DFT results

When CrB-type calcium monosilicide is calculated with PET-OMat-S (machine-learned potential), the V/N is 23.8 Å^3/atom. Experiment gives CaSi (Cmcm) a volume of 24.22 Å³/atom (diffraction).

We ran MACE-MPA-0 (machine-learned potential) on HfTiZr2O8 (P-1) and found that its V/N is 12.5 Å^3/atom.